Simulation summary

zinc-blende AlAs (-3% uniaxial strain along [111]) was studied in LDA, where its directionally averaged hole effective mass (harmonic mean) equals 0.247 mₑ, its strain energy E_s equals 8.468 meV atom⁻¹ and its σ (uniaxial, tension positive) equals -4.027 GPa.
InAl2P2As (I-4m2, No. 119) was studied in LDA, where its lowest ω_opt(Γ) (< 0 if imaginary) equals 79.14 cm-1.
LaCu2 (P6/mmm, No. 191) (at 2.5 GPa) was studied in r²SCAN (remark: without LO-TO splitting), where its highest Γ-point phonon frequency equals 191 cm-1.
wurtzite CdSe (P63mc) (at 1 GPa) was studied in GGA-PBEsol, where its calculated direct gap E_g,dir equals 0.569 eV. As measured, CdSe (P63mc) at ambient pressure has a band gap of 1.8 eV (295 K).
SnSiO4 (I4_1/amd, No. 141) was studied in RPBE, where its directionally averaged hole effective mass (harmonic mean) equals 2.328 mₑ.
Within LDA, GaAlP2 (P-4m2, No. 115) (+1.2% biaxial strain in the (110) plane) is found to have a directionally averaged hole effective mass (harmonic mean) of 0.263 mₑ, a strain energy E_s of 2.322 meV atom⁻¹ and an average of the two in-plane principal stresses (tension taken as positive) of 1.594 GPa.
Within r2SCAN+SOC, CsCl-type LuHg (Pm-3m) is found to have a mean density of states in a window of roughly ±0.2 eV centred on E_F of 0.520 states/eV per atom and an average Fermi velocity of 6.533 10⁵ m/s.
zinc-blende ZnTe (-3.6% biaxial strain in the (001) plane, other dimensions held) was studied in GGA-PBEsol, where its directionally averaged hole effective mass (harmonic mean) equals 0.197 mₑ. Experimentally, unstrained ZnTe (zinc blende, F-43m) has a hole mass of 0.6 m_e (single value).
BaAu2 (P6/mmm, No. 191) (-0.5% biaxial strain in the (10-10) plane) was studied in GGA-PBEsol, where its lattice parameter c equals 4.107 Å, its theoretical density equals 10.87 g/cm3, its avg. NN distance r_NN equals 2.982 Å, its d_min(Au–first shell) equals 2.758 Å, its longest center-to-vertex distance in the Au coordination polyhedron equals 2.759 Å and its strain along the (10-10) plane normal equals 0.540 %. Experiment gives unstrained BaAu2 (P6/mmm) a = 4.804, c = 4.119 Å (diffraction).
Pb2MgSe2Te (I4/mmm, No. 139) was studied in SCAN, where its directionally averaged hole effective mass (harmonic mean) equals 0.256 mₑ.
InAlP2 (P-4m2, No. 115) (-0.8% uniaxial strain along [110]) was studied in GGA-PBEsol, where its V/N equals 22.7 Å^3/atom.
L10 NiCu (P4/mmm) was studied in PET-OMat-S (machine-learned potential) (remark: without LO-TO splitting), where its highest Γ-point phonon frequency equals 281 cm-1.
Within GGA-PBE, AlB2-type NbB2 (P6/mmm) is found to have a V/N of 9.3 Å^3/atom.
Within GGA-PBEsol, TiVC2 (P4/mmm, No. 123) (remark: without LO-TO splitting) is found to have a highest Γ-point phonon frequency of 693 cm-1.
CsBr (Pm-3m, No. 221) (on the lattice of CsCl) was studied in AM05, where its Voigt–Reuss–Hill shear modulus equals 14.43 GPa, its E_Hill equals 36.54 GPa, its second-order elastic constant C11 equals 43.57 GPa, its second-order elastic constant C12 equals 17.18 GPa and its second-order elastic constant C44 equals 15.32 GPa. Experimentally, CsBr (Pm-3m) has a C11 of 34.4 GPa (at 4.2 K, on a single crystal) and a C12 of 10.3 GPa (at 4.2 K, on a single crystal). Experimentally, unstrained CsBr (CsCl structure, Pm-3m) has a Young's modulus of 22.39 GPa (polycrystal, 298 K, Voigt-Reuss-Hill average of single-crystal constants, from single-crystal elastic constants). Experimentally, unstrained CsBr (cubic, Pm-3m) has a shear modulus of 8.8 GPa (293 K, polycrystal average from single-crystal data).
fcc Cu (+2% uniaxial strain along [111]) was studied in r²SCAN, where its basal-plane ρ_e-ph at 300 K equals 1.731 μΩ-cm, its phonon-limited resistivity along the c axis at 300 K equals 1.804 μΩ-cm, its e-ph coupling constant equals 0.128 and its electron mean free path at 300 K equals 38.98 nm. In experiments on unstrained Cu (Fm-3m), the electron–phonon coupling constant is 0.08 (femtosecond pump-probe reflectivity). In experiments on unstrained Cu (fcc, Fm-3m), the resistivity is 1.7 μΩ cm (298 K) and the resistivity is 1.71 μΩ cm (300 K).
Within PET-OMAD-S (machine-learned potential), WSi2C3 (I-4m2, No. 119) is found to have a formation energy of 0.20 eV/atom.
CdSnS2 (P-4m2, No. 115) (on the lattice of CdZnS2) was studied in r²SCAN, where its avg. NN distance r_NN equals 2.396 Å and its ⟨d_NN⟩ (Sn site, 4-fold coordination) equals 2.537 Å.
Within GGA-PBEsol, CoRuAl2 (P4/mmm, No. 123) (2 + 2 superlattice) is found to have a V/N of 12.3 Å^3/atom.
Within PBE0@PBE, marcasite-type RuAs2 (+1% biaxial strain in the (001) plane) is found to have a calculated energy gap of 1.57 eV. In the lab, unstrained RuAs2 (Pnnm) shows an optical gap of 0.8 eV (300 K, direct, approximate).
MgZnO2 (R-3m, No. 166) (+1.6% uniaxial strain along [1-100], other dimensions held) was studied in rigid-ion Morse (force field), where its strain energy E_s equals 2.326 meV atom⁻¹ and its σ (uniaxial, tension positive) equals 4.928 GPa.
Within revPBE, Cd3SnS4 (P4/mmm, No. 123) is found to have a mean density of states in a window of roughly ±0.2 eV centred on E_F of 0.103 states/eV per atom.
ZrNbN2 (P-6m2, No. 187) was studied in GGA-PBEsol, where its V/N equals 11.0 Å^3/atom.
Within GGA-PBEsol, GeSi3 (R3m, No. 160) is found to have a polycrystalline transverse sound velocity of 4.341 km/s and a Debye temperature derived from elastic moduli of 521.6 K.
IrSe2 (P42/mnm) was studied in LDA, where its calculated energy gap equals 0.00 eV. Experimentally, IrSe2 (Pnma) has a band gap of 1.0 eV (powder, 300 K, optical absorption).
ZrTa2C3 (P-3m1, No. 164) was studied in GGA-PBEsol, where its ρλ figure of merit for c-axis transport equals 9.777 10⁻¹⁶ Ω m².
wurtzite ZnO (P63mc) (at 2 GPa) was studied in GGA-PBEsol, where its V/N equals 11.6 Å^3/atom. When ZnO (P63mc) at ambient pressure is measured, the volume is 11.90 Å³/atom (293 K, diffraction).
InAlN2 (R-3m, No. 166) (on the lattice of ScAlN2) was studied in HSE, where its calculated energy gap equals 3.73 eV. In experiments on Al0.5In0.5N (alloy, wurtzite, P63mc), the optical gap is 2.56 eV (film, sputtered on sapphire, degenerate n-type 10^20-10^21 cm-3, Burstein-Moss shifted).
LaAl2Sb2 (P-3m1, No. 164) was studied in r²SCAN, where its formation energy equals -0.40 eV/atom.
Ta (Im-3m, No. 229) (+1.5% biaxial strain in the (001) plane) was studied in EAM (force field), where its strain energy E_s equals 5.765 meV atom⁻¹ and its average of the two in-plane principal stresses (tension taken as positive) equals 3.422 GPa.
Within GGA-PBEsol, Be (P6_3/mmc, No. 194) (+2.4% uniaxial strain along [0001]) is found to have a V/N of 8.0 Å^3/atom. Experimentally, unstrained Be (P63/mmc) has a volume of 8.11 Å³/atom (diffraction).
Within PET-OMat-S (machine-learned potential), cubic GaAs is found to have a V/N of 23.8 Å^3/atom. Experimentally, it has a volume of 22.59 Å³/atom (diffraction).